We ran G0W0@r2SCAN on inverse spinel magnesium orthotitanate (Imma, #74) and found that its least direct gap by G0W0 from r2SCAN is 5.26 eV and its excess of the least direct gap over the band gap by G0W0 from r2SCAN is 0.04 eV.
When monoclinic Ti2O3S (C2, #5) (start: r²SCAN) is calculated with G0W0@r2SCAN, the least direct gap by G0W0 from r2SCAN is 1.84 eV and the excess of the least direct gap over the band gap by G0W0 from r2SCAN is 0.28 eV.
We ran G0W0@r2SCAN on ZnBr2 (P3121) and found that its least direct gap by G0W0 from r2SCAN is 5.62 eV and its excess of the least direct gap over the band gap by G0W0 from r2SCAN is 0.00 eV.
We ran G0W0@r2SCAN on monoclinic HgCdSiTe4 (Pc, #7) and found that its least direct gap by G0W0 from r2SCAN is 1.61 eV.
We ran G0W0@r2SCAN on monoclinic InGaSe3 (Cc, #9) and found that its least direct gap by G0W0 from r2SCAN is 2.07 eV and its excess of the least direct gap over the band gap by G0W0 from r2SCAN is 0.00 eV.
When tetragonal Na5Li4Ta3S12 (I-42m, #121) (start: r²SCAN) is calculated with G0W0@r2SCAN, the least direct gap by G0W0 from r2SCAN is 4.81 eV and the excess of the least direct gap over the band gap by G0W0 from r2SCAN is 0.30 eV.
When monoclinic MgP4 (magnesium tetraphosphide) (P2_1/c, #14) is calculated with G0W0@r2SCAN, the least direct gap by G0W0 from r2SCAN is 1.46 eV and the excess of the least direct gap over the band gap by G0W0 from r2SCAN is 0.13 eV.
We ran G0W0@r2SCAN on monoclinic PdGe2Se4 (P2/m, #10) (start: r²SCAN) and found that its least direct gap by G0W0 from r2SCAN is 1.76 eV and its excess of the least direct gap over the band gap by G0W0 from r2SCAN is 0.35 eV.
When orthorhombic SrCaSn (Pnma, #62) (start: r²SCAN) is calculated with G0W0@r2SCAN, the least direct gap by G0W0 from r2SCAN is 0.82 eV and the excess of the least direct gap over the band gap by G0W0 from r2SCAN is 0.00 eV.
We ran G0W0@r2SCAN on tetragonal SnF2 (stannous fluoride) (P4/nmm, #129) (start: r²SCAN) and found that its least direct gap by G0W0 from r2SCAN is 6.06 eV and its excess of the least direct gap over the band gap by G0W0 from r2SCAN is 0.97 eV.
We ran G0W0@r2SCAN on Na3AsS4 (P-421c) and found that its least direct gap by G0W0 from r2SCAN is 3.63 eV and its excess of the least direct gap over the band gap by G0W0 from r2SCAN is 0.00 eV.
When trigonal ordered In0.25Ga0.75Se0.5S0.5 (P3m1, #156) (start: r²SCAN) is calculated with G0W0@r2SCAN, the least direct gap by G0W0 from r2SCAN is 2.09 eV and the excess of the least direct gap over the band gap by G0W0 from r2SCAN is 0.00 eV.
When rhombohedral NaLaSe2 (R-3m, #166) is calculated with G0W0@r2SCAN, the least direct gap by G0W0 from r2SCAN is 4.06 eV and the excess of the least direct gap over the band gap by G0W0 from r2SCAN is 0.62 eV.
We ran G0W0@r2SCAN on rhombohedral LiIn2P2 (R-3m, #166) (start: r²SCAN) and found that its least direct gap by G0W0 from r2SCAN is 1.29 eV and its excess of the least direct gap over the band gap by G0W0 from r2SCAN is 0.00 eV.
When rhombohedral CsGe3NbO9 (R32, #155) is calculated with G0W0@r2SCAN, the least direct gap by G0W0 from r2SCAN is 6.54 eV and the excess of the least direct gap over the band gap by G0W0 from r2SCAN is 0.01 eV.
We ran G0W0@r2SCAN on BAsO3 (Cc) (start: r²SCAN) and found that its least direct gap by G0W0 from r2SCAN is 7.81 eV and its excess of the least direct gap over the band gap by G0W0 from r2SCAN is 0.34 eV.
As measured, InSe (rhombohedral, R3m) has a smallest direct gap of 1.35 eV. When monoclinic indium monoselenide (start: r²SCAN) is calculated with G0W0@r2SCAN, the least direct gap by G0W0 from r2SCAN is 2.05 eV and the excess of the least direct gap over the band gap by G0W0 from r2SCAN is 0.33 eV.
We ran G0W0@r2SCAN on monoclinic K2SbAsSe4 (C2, #5) (start: r²SCAN) and found that its least direct gap by G0W0 from r2SCAN is 2.42 eV and its excess of the least direct gap over the band gap by G0W0 from r2SCAN is 0.13 eV.
We ran G0W0@r2SCAN on Ba2HfWO7 (Ama2) and found that its least direct gap by G0W0 from r2SCAN is 5.05 eV and its excess of the least direct gap over the band gap by G0W0 from r2SCAN is 0.01 eV.
We ran G0W0@r2SCAN on trigonal LiCaYN2 (P3m1, #156) and found that its least direct gap by G0W0 from r2SCAN is 3.32 eV and its excess of the least direct gap over the band gap by G0W0 from r2SCAN is 0.30 eV.
When cubic LiSbSe2 (Fd-3m, #227) (start: r²SCAN) is calculated with G0W0@r2SCAN, the least direct gap by G0W0 from r2SCAN is 1.86 eV and the excess of the least direct gap over the band gap by G0W0 from r2SCAN is 0.19 eV.
When Cs2Pb2ClF5 (Imm2) (start: r²SCAN) is calculated with G0W0@r2SCAN, the least direct gap by G0W0 from r2SCAN is 5.63 eV and the excess of the least direct gap over the band gap by G0W0 from r2SCAN is 0.00 eV.
Experimentally, ZrNCl (R-3m) has a smallest direct gap of 3.4 eV (at an unstated temperature, by optical absorption). When β-zirconium nitride chloride is calculated with G0W0@r2SCAN, the least direct gap by G0W0 from r2SCAN is 3.28 eV and the excess of the least direct gap over the band gap by G0W0 from r2SCAN is 0.33 eV.
When tetragonal WOBr4 (tungsten oxytetrabromide) (I4, #79) (start: r²SCAN) is calculated with G0W0@r2SCAN, the least direct gap by G0W0 from r2SCAN is 2.20 eV and the excess of the least direct gap over the band gap by G0W0 from r2SCAN is 0.00 eV.